{"formula": "gamma-Ge3N4", "xc": "RPBE", "remark": "doubtful: it includes the strain energy of another functional's geometry", "ΔE relative to I-43d [meV atom⁻¹]": 23.97}
{"formula": "ScBi2FeO6", "sg": "R3", "xc": "DFT (PBEsol)", "remark": "not the ground state", "formation energy per atom [eV atom⁻¹]": -1.82}
{"formula": "Pb2RuTaO6", "sg": "P4/mmm", "xc": "DFT (PBEsol)", "formation energy per atom [eV atom⁻¹]": -1.70}
{"formula": "CoTeVO6", "sg": "P42nm", "xc": "PBE+U", "atomic volume [A^3/atom]": 11.0}
{"formula": "LaAuCdCu", "sg": "F-43m", "case": "at 4 GPa", "xc": "SevenNet-l3i5 (machine-learned potential)", "atomic volume [A^3/atom]": 21.1}
{"formula": "ZnC2Se2", "sg": "Pc", "case": "at 8 GPa", "xc": "LDA+U", "atomic volume [A^3/atom]": 13.1}
{"formula": "PbSn4S5", "sg": "I4/mmm", "case": "uniaxial strain ∥ [110]: +2%", "xc": "DFT (PBEsol)", "atomic volume [A^3/atom]": 24.4}
{"formula": "TiSe2O6", "sg": "P21/c", "case": "-1.5% equibiaxial strain in (100)", "xc": "DFT (PBE)", "E_strain [meV atom⁻¹]": 0.883, "mean in-plane stress σ∥ (positive = tensile) [GPa]": -0.718}
{"formula": "CdHg2Te3", "sg": "Imm2", "case": "+2.4% biaxial strain in the (001) plane", "xc": "Stillinger-Weber (force field)", "atomic volume [A^3/atom]": 34.4}
{"formula": "TaWN2", "sg": "P3m1", "case": "+2% equibiaxial strain in (11-20)", "xc": "PET-OMat-S (machine-learned potential)", "E_strain [meV atom⁻¹]": 10.57, "mean in-plane stress σ∥ (positive = tensile) [GPa]": 6.804}
{"formula": "Zn2As2O7", "sg": "C2/m", "case": "+2% uniaxial strain along [010]", "xc": "DFT (PBE)", "atomic volume [A^3/atom]": 12.5, "experimental value": "unstrained Zn2As2O7 (C2/c): volume 12.13 Å³/atom (240 K, diffraction)"}
{"formula": "Al2O3", "sg": "R3m", "xc": "GW (G0W0@PBE)", "theoretical electronic band gap [eV]": 6.36, "experimental value": "Al2O3 (R-3c): band gap 9.0 eV"}
{"formula": "SnGe", "sg": "P63/mmc", "xc": "PBE+SOC", "mean Fermi velocity ⟨vF⟩ [10⁵ m/s]": 9.254}
{"formula": "CdMg3S3Te", "sg": "P3m1", "case": "+1% biaxial strain in the (0001) plane", "xc": "DFT (PBEsol)", "theoretical lowest direct band-gap energy E_dir [eV]": 0.967}
{"formula": "AsSbSeTe2", "case": "ultrathin sheet", "xc": "DFT (PBE)", "wavenumber of the lowest-lying optical phonon at the Brillouin zone centre (negative if imaginary) [1/cm]": 32.61}
{"formula": "Ba3Zr2O7", "sg": "I4/mmm", "xc": "DFT (PBEsol)", "atomic volume [A^3/atom]": 15.9}